Simulation summary

Formula & Symmetry & System & Method & Remark & Result & observed \\
\hline
cubic LiPdSn2 & Fm-3m & - & WC & - & density of states within about 0.2 eV of the Fermi energy 0.462 states/eV per atom; average band velocity magnitude at EF 7.935 10⁵ m/s; isotropic shear modulus μ (Hill approximation) 13.74 GPa; VRH-averaged elastic modulus E 38.95 GPa; C11 90.35 GPa; C12 73.62 GPa & - \\
tetragonal VO2F & P4/mmm & in the NbO2F lattice & DFT (LDA) & - & density of states within about 0.2 eV of the Fermi energy 0.391 states/eV per atom; average band velocity magnitude at EF 2.627 10⁵ m/s; largest single-site spin moment (m_max) 0.002 μ_B & - \\
cubic CsRbZrI6 & F-43m & - & DFT-PBE & - & formation energy per atom -1.40 eV atom⁻¹ & - \\
rock-salt TiC & Fm-3m & under an applied pressure of 8 GPa & MEAM (force field) & - & atomic volume 10.5 Å^3/atom & TiC (Fm-3m) at ambient pressure: volume 10.13 Å³/atom (diffraction) \\
B2 NiMn & Pm-3m & - & DFT (LDA) & - & atomic volume 11.3 Å^3/atom & volume 13.23 Å³/atom (diffraction) \\
Sr2ZrNbO6 & I4/m & -1.2% biaxial strain in the (100) plane & DFT (LDA) & - & density of states within about 0.2 eV of the Fermi energy 0.218 states/eV per atom; elastic strain energy 4.126 meV per atom; mean in-plane normal stress in the tension-positive convention -4.331 GPa & - \\
Sn4Se4TeS3 & - & sheet & DFT-PBE & - & ionisation energy 5.93 eV & - \\
MnFeNi2 & Pmmm & -3.6% biaxial strain in the (001) plane & MEAM (force field) & - & elastic strain energy 29.25 meV per atom; mean in-plane normal stress in the tension-positive convention -11.42 GPa & - \\
orthorhombic In4Sb3Bi & Pmm2 & [010], [001] shear strain component = +3% & DFT-PBE & - & elastic strain energy 2.308 meV per atom; τ_shear 0.669 GPa & - \\
cubic Cs2LiBiBr6 & Fm-3m & under uniaxial strain of +1% in the [111] direction & RPBE & doubtful & conduction-band effective mass 0.51 m_e & - \\
tetragonal AlGa2P3 & I-4m2 & (001) biaxial strain, ε = +1% & mBJ & - & harmonic average of the effective mass of holes over crystal directions 0.367 m_e & - \\
hexagonal TaNbP2 & P-6m2 & - & DFT-PBEsol & - & atomic volume 15.7 Å^3/atom & - \\
monoclinic Al4SbN3 & Cm & in the Al4AsN3 lattice & DFT-r2SCAN & - & density of states within about 0.2 eV of the Fermi energy 0.131 states/eV per atom & - \\
monoclinic Mg2GeSiN4 & Pc & under uniaxial strain of +3.6% in the [100] direction & DFT-PBEsol & - & harmonic average of the effective mass of holes over crystal directions 1.786 m_e; uniaxial stress σ (positive in tension) 9.525 GPa & - \\
VCl3 & R-3 & at 4 GPa & PBE+D3(BJ) & - & atomic volume 19.3 Å^3/atom & VCl3 (R-3) at ambient pressure: volume 22.62 Å³/atom (diffraction) \\
hexagonal ScIn2P2As & P-6m2 & - & r2SCAN+rVV10 & - & density of states within about 0.2 eV of the Fermi energy 0.093 states/eV per atom & - \\
monoclinic MoW3S6Se2 & Cm & - & DFT-r2SCAN & - & harmonic average of the effective mass of holes over crystal directions 0.677 m_e & - \\
trigonal Mo2TaN3 & P-3m1 & under an applied pressure of 1.5 GPa & DFT-PBEsol & - & atomic volume 10.0 Å^3/atom & - \\
chalcopyrite BeSiN2 & - & - & DFT-PBEsol & doubtful & harmonic average of the effective mass of holes over crystal directions 0.676 m_e & - \\
orthorhombic HfZr2SiO8 & C222 & - & DFT-PBEsol & doubtful & harmonic average of the effective mass of holes over crystal directions 3.283 m_e & - \\
AgGaSeS & I212121 & -2% biaxial strain in the (001) plane & DFT-r2SCAN & - & maximum first-shell bond length around sulfur 2.516 Å; strain component in the direction normal to (001) 2.904 % & - \\
L11 AgSbTe2 & - & - & DFT-r2SCAN & - & atomic volume 28.3 Å^3/atom & AgSbTe2 (P4/mmm): volume 27.91 Å³/atom (293 K, diffraction) \\
orthorhombic Ni3AgAl4 & Cmmm & - & DFT-PBEsol & - & unit cell dimension a 6.061 Å; length of lattice vector b 11.84 Å; unit-cell edge length c 2.836 Å; ρ_calc 6.396 g cm⁻³; mean distance to the closest neighbouring atom 2.522 Å; minimum distance from Ni to its nearest neighbors 2.493 Å & - \\
monoclinic Mg2SnGeN4 & Pc & under uniaxial strain of +2% in the [001] direction & DFT-PBEsol & - & unit cell dimension a 5.352 Å; length of lattice vector b 5.677 Å; unit-cell edge length c 8.754 Å; ρ_calc 4.750 g cm⁻³; mean distance to the closest neighbouring atom 1.948 Å; minimum distance from Mg to its nearest neighbors 2.073 Å & - \\